Benchmark for GdZn (Pm-3m)

### Volume
| source | value | notes |
|---|---|---|
| SevenNet-0 (machine-learned potential) | 23.63 Å³/atom | calculated |
| DFT (r2SCAN) | 23.01 Å³/atom | calculated |
| CHGNet 0.3.0 (machine-learned potential) | 23.67 Å³/atom | calculated |
| PET-OMat-S (machine-learned potential) | 23.53 Å³/atom | calculated |
| DFT (LDA) | 21.3 Å³/atom | calculated |
| DFT-PBE | 23.46 Å³/atom | calculated |
| DFT-PBEsol | 22.12 Å³/atom | calculated |
| SevenNet-l3i5 (machine-learned potential) | 23.68 Å³/atom | calculated |
| experiment | 23.68 Å³/atom | diffraction |

### Lattice constant a
| source | value | notes |
|---|---|---|
| DFT (LDA) | 3.492 Å | calculated |
| DFT-PBE | 3.607 Å | calculated |
| DFT-PBEsol | 3.537 Å | calculated |
| experiment | 3.6 Å | CsCl type, powder, 302 K, X-ray diffraction |

### Net moment
| source | value | notes |
|---|---|---|
| DFT-PBE | 3.769 μB/atom | calculated |
| DFT (r2SCAN) | 3.87 μB/atom | calculated |
| DFT (LDA) | 3.649 μB/atom | calculated |
| DFT-PBEsol | 3.738 μB/atom | calculated |
| experiment | 3.68 μB | saturation moment per atom, CsCl-type cubic, 5 K, SQUID magnetometry |
| experiment | 3.75 μB | saturation moment per atom, printed per Gd atom |
| experiment | 3.35 μB | saturation moment per atom, CsCl type |

### Density
| source | value | notes |
|---|---|---|
| DFT (r2SCAN) | 8.03 g/cm³ | calculated |
| DFT-PBE | 7.88 g/cm³ | calculated |
| DFT-PBEsol | 8.355 g/cm³ | calculated |
| DFT (LDA) | 8.68 g/cm³ | calculated |
| experiment | 7.923 g/cm³ | CsCl type, powder, 302 K, X-ray diffraction |

### Debye temperature
| source | value | notes |
|---|---|---|
| DFT (r2SCAN) | 234 K | calculated |
| experiment | 108 K | CsCl type, 298 K, diffraction, X-ray Debye-Waller factors |